DFT (PBEsol) gives InCd2KTeSe3 (Cm) a transverse speed of sound in a polycrystal of 1.286 km/s and an elastic Debye temperature of 136.0 K.
WC predicts that CuPd2Sc (I4/mmm) has a density of states within about 0.2 eV of the Fermi level of 0.318 states/eV per atom and a mean Fermi velocity of 6.444 10⁵ m/s.
DFT (r2SCAN) predicts that AlGaCu2 (C2/m) (remark: without LO-TO splitting) has a highest zone-center phonon frequency of 303 cm-1.
BLYP+D3 gives SiP (R-3m) (+2% biaxial strain in the (0001) plane) a volume of 22.6 Å³/atom. In experiments on unstrained SiP (Cmc21), the volume is 20.64 Å³/atom (293 K, diffraction).
HISS predicts that InCd2LiS4 (I-42m) (remark: without LO-TO splitting) has a highest zone-center phonon frequency of 350 cm-1.
HSE12s gives kesterite-type SnZnCu2S4 a volume of 20.3 Å³/atom. Experimentally, SnZnCu2S4 (I-4) has a volume of 20.02 Å³/atom (293 K, diffraction).
PBEsol+SOC gives Au3Mo (P6_3/mmc) (same cell size and shape as MoIr3) a calculated band gap of 0.00 eV.
HSE12s predicts that Mo3Nb3Ge2Si (P-62m) has a calculated band gap of 0.00 eV.
DFT (r2SCAN) gives Co3AlNi2 (P3m1) a volume of 11.1 Å³/atom.
HSE12s gives AlGa2In3N6 (P3m1) a calculated band gap of 1.37 eV.
DFT (PBEsol) predicts that In4PAs2Sb (Pmm2) has a bulk modulus of 54 GPa.
RS-DDH predicts that Zn2Hf2S5O (P1) has a calculated band gap of 2.53 eV.
DFT (r2SCAN) gives BiIn2Pt4Ti4Sb (I-4) (+1.5% axial strain in the [110] direction) a calculated smallest direct gap of 0.855 eV.
PBEsol+D3(BJ) gives GaLi2BS4 (I-4) a mean electron effective mass of 0.46 m_e.
SevenNet-0+D3(BJ) (machine-learned potential) predicts that ScBiSb2Se2Te4 (Pm) has a formation energy of -0.53 eV/atom.
r2SCAN+D3(BJ)-ATM predicts that LuLaSe2F2 (Amm2) has a volume of 23.4 Å³/atom.
OFR2 predicts that Ni5Re (P-62m) has a volume of 11.0 Å³/atom.
B3PW91 predicts that Cd4MgSe2Te3 (R3m) (under 6 GPa) has a calculated smallest direct gap of 1.760 eV.
HSE12s predicts that B3N2P (Imm2) (-1.5% biaxial strain in the (100) plane) has a calculated smallest direct gap of 1.716 eV.
HISS predicts that TiHfWO6 (P312) has a volume of 11.1 Å³/atom.
DFT (r2SCAN) gives Ag2NaPd3O6 (P2/m) a lowest optical phonon at the zone centre (negative if imaginary) of 92.26 cm⁻¹.
SG4 predicts that InScYN3 (P3m1) has a formation energy of -1.15 eV/atom.
DFT (PBEsol) predicts that PdNbTa (P4/nmm) has a bulk modulus of 209 GPa.
hybrid DFT (HSE06) gives Cd2Pt (Cmcm) (remark: doubtful: it includes the strain energy of another functional's geometry) a formation energy of -0.33 eV/atom.
DFT (r2SCAN) predicts that Cu4ZnLa (F-43m) (same cell size and shape as LaAuCu4) has an electron-phonon coupling constant λ of 0.495 and an electrons' mean free path at 300 K of 4.188 nm.
r2SCAN+SOC gives Ba2Sr2Mg4Si3Ge (I4mm) a density of states within about 0.4 eV of the Fermi level of 0.095 states/eV per atom.
rev-vdW-DF2 predicts that HfNbW2C4 (Pmm2) has a density of states within about 0.2 eV of the Fermi level of 0.391 states/eV per atom.
SevenNet-l3i5 (machine-learned potential) gives SrKP (F-43m) a bulk modulus of 27 GPa.
r2SCAN+D3(BJ)-ATM gives InSbS3 (Cmc21) (-2.4% uniaxial strain along [010]) a volume of 23.4 Å³/atom.
AM05 predicts that Cs3As (Fm-3m) has a calculated band gap of 0.72 eV.
SCAN predicts that W2MoSi6 (C222) (remark: doubtful: it includes the strain energy of another functional's geometry) has a formation energy of -0.28 eV/atom.
DFT-LDA predicts that OsVLiSi (F-43m) has a volume of 12.1 Å³/atom.